Computed values

[PBEsol] Os2GdSi2 [I4/mmm]: net magnetic moment = 0.00 μB/atom
[HSE06+D3] alpha-oxygen (O), P = 6 GPa: net magnetic moment = 1.00 μB/atom
[MVS] NaMoTl2F6 [Fm-3m]: net magnetic moment = 0.30 μB/atom
[r²SCAN+rVV10] NiK2Sr2O2Te2 [I4/mmm] (remark: not the ground state): net magnetic moment = 0.22 μB/atom
[PBEsol+SOC] ZnCoZrSc [P4mm], +1.5% shear, axes [001] and [100]: net magnetic moment = 0.14 μB/atom
[HSE06] YLuCo2C2 [Fmmm]: net magnetic moment = 0.65 μB/atom
[optB86b-vdW+SOC] paramontroseite VO2 [Pnma], +1.2% biaxial strain in the (010) plane: net magnetic moment = 0.33 μB/atom
[SOGGA] AlB2-type CrB2, +1.5% (11-20) biaxial strain: net magnetic moment = 0.19 μB/atom
[LDA] Ti2CuPd5 [I4/mmm]: net magnetic moment = 0.11 μB/atom
[SCAN] CsCl-type FeV (remark: doubtful): net magnetic moment = 0.38 μB/atom; vs experiment: net moment = 0.41 μB/atom (roughly)
[HSEsol] Al2NiCo [Cm], using the PtNiAl2 cell parameters: net magnetic moment = 0.38 μB/atom
[optB88-vdW] Fe7Al2 [P-3m1], +1.2% biaxial strain in the (0001) plane: net magnetic moment = 1.67 μB/atom
[LDA] MnVRb2F6 [Fm-3m]: net magnetic moment = 0.20 μB/atom
[TM] VLaNaO4 [P4/nmm], -2.25% [001] uniaxial strain, lateral dimensions fixed (remark: not the ground state): net magnetic moment = 0.14 μB/atom
[r2SCAN] FePd2Cu [P4/mmm], +1.5% uniaxial strain along [001], other dimensions held: net magnetic moment = 0.94 μB/atom
[HSE06] MoSeTe [P-3m1], using the ZrSeTe cell parameters: net magnetic moment = 0.70 μB/atom
[LAK] AgCu2GaO4 [I-42m]: net magnetic moment = 0.25 μB/atom
[rSCAN] CsCl-type CoSi [Pm-3m], -2.25% biaxial strain in the (001) plane: net magnetic moment = 0.38 μB/atom
[PBEsol+SOC] NiFe2B2 [P2/m]: net magnetic moment = 0.63 μB/atom
[HSE06] D022 Pt3V [I4/mmm], +2% (100) biaxial strain: net magnetic moment = 0.33 μB/atom; vs experiment: unstrained Pt3V (I4/mmm): saturation moment per atom = 0.025 μB (4.2 K, high-field magnetization to 150 kOe)
[r²SCAN+rVV10] Co3Al2Ge [Cmmm], on the lattice of Co3Ga2Ge: net magnetic moment = 0.28 μB/atom
[MGGAC] Cu2PtMn [I4/mmm]: net magnetic moment = 1.10 μB/atom
[PBEsol] AlTiGe [P-62m]: net magnetic moment = 0.06 μB/atom
[LDA] SnCoCa [P4/nmm]: net magnetic moment = 0.23 μB/atom
[AM05] D03 Fe3Si: net magnetic moment = 1.22 μB/atom; vs experiment: saturation moment per atom = 1.27 μB (D0_3, 6.5 K, bulk, prepared at 800 C)
[rev-vdW-DF2+SOC] CrRh2Sn [I4/mmm], +2% uniaxial strain along [110]: net magnetic moment = 0.00 μB/atom
[PBEsol+SOC] MoCs2OBr5 [I4mm], -1.5% (001) biaxial strain: net magnetic moment = 0.11 μB/atom
[PBEsol] HfNb2Mn3 [P4/mmm]: net magnetic moment = 0.04 μB/atom
[WC] Au5Mn [Cmmm]: net magnetic moment = 0.72 μB/atom
[r²SCAN+rVV10] HgMn2Mg3Te6 [P3m1] (remark: not the ground state): net magnetic moment = 0.83 μB/atom
[HISS] PtFe3B2 [Fmm2]: net magnetic moment = 1.45 μB/atom
[optB88-vdW] NiCo4Pd [P2/m]: net magnetic moment = 1.26 μB/atom